* PbS (space group Pm-3m): DFT-r2SCAN mean atomic volume 24.1 A^3/atom [observed: PbS (Fm-3m): volume 25.86 Å³/atom (120 K, diffraction)]
* CaP2Sr2 (space group Cmc21): LAK mean atomic volume 30.4 A^3/atom
* AlB2Co5Sc2 (space group P4/mbm): DFT-r2SCAN mean atomic volume 11.1 A^3/atom
* AgF6Mn (space group P-1): DFT-r2SCAN mean atomic volume 12.7 A^3/atom
* N5Ti8 (space group R-3m): DFT-r2SCAN mean atomic volume 11.5 A^3/atom
* Al2Ca4O11Si2 (space group C2): DFT-r2SCAN mean atomic volume 10.8 A^3/atom
* Ca3P4 (space group Fdd2): r2SCAN+rVV10 mean atomic volume 22.1 A^3/atom
* Ga4Hf2Ti3 (space group Cmcm): DFT-PBEsol mean atomic volume 16.7 A^3/atom